First-principles data

Compound  Symmetry  System  lab value  Functional  Remark  Result
PbSnO2  Pma2  -1% biaxial strain in the (001) plane  -  rev-vdW-DF2  -  electron effective mass 0.36 electron masses
GaAl2N3  P3m1  +3% biaxial strain in the (0001) plane  -  CHGNet 0.3.0 (machine-learned potential)  -  volume 11 Å³ per atom
MnSe  R-3m  +0.75% (0001) biaxial strain  -  DFT-PBEsol  -  magnetic moment 0.0 μB per atom
hcp Co  P63/mmc  -  ordered moment 1.71 μB (powder, for Co), plasma energy 3.97 eV (Drude fit by eye to infrared optical constants)  DFT-PBEsol  -  density of states within about 0.2 eV of the Fermi level 0.855 states/eV per atom; spin polarisation near the Fermi level -62.26 %; largest spin moment on one atom 1.580 μB; Drude plasma energy (mean over directions) 6.346 eV; Drude plasma energy (in the basal plane) 6.121 eV; Drude plasma energy (along c) 6.772 eV
Cd6STe5  P-4m2  -  -  DFT (r2SCAN)  -  volume 33 Å³ per atom
Cr3Si  Pm-3n  -  formation enthalpy -30 kcal/mol (298 K)  DFT-PBEsol  -  formation energy -0.4 eV per atom
ordered WS0.25Se1.75  P3m1  -2% (0001) biaxial strain  -  GFN1-xTB (tight binding)  -  volume 18 Å³ per atom
MgCdS2  P3m1  -  -  DFT-PBEsol  -  static dielectric constant 8
HfTa2C3  I4/mmm  -  -  rSCAN  -  computed band gap 0.0 eV
Hf3Nb2C5  I4/mmm  -  -  PET-MAD-S 1.6 (machine-learned potential)  -  lowest optical phonon at the zone centre (negative if imaginary) 86.46 cm⁻¹
GeBiInTe4  -  freestanding sheet, uniaxially strained by +2.4% along a shortest lattice vector  -  PW91  doubtful  work function 5.0 eV
WV3O8  Pmmm  +6.75% [010]/[001] shear strain  -  DFT-PBE  -  mean distance to the nearest neighbour 1.946 Å; shortest distance from W to its first shell of neighbours 1.928 Å; longest distance from W to its first shell of neighbours 1.996 Å
NbMoS4  P-6m2  +1.5% strain along [11-20], no Poisson relaxation  -  optB88-vdW  -  computed band gap 0.0 eV
La2CoHfO6  Fm-3m  -  -  DFT (r2SCAN)  not the ground state  magnetic moment 0.3 μB per atom
Mg2TiSn3O10  Cm  -  -  rigid-ion Morse (force field)  -  volume 13 Å³ per atom
HfTi2N3  Immm  -  -  SevenNet-0 (machine-learned potential)  -  shear modulus (Hill average) 117.3 GPa; Young's modulus (Hill average) 308.8 GPa; Poisson's ratio (Hill average) 0.316; longitudinal speed of sound in a polycrystal 7.206 km/s; transverse speed of sound in a polycrystal 3.734 km/s; elastic Debye temperature 570.0 K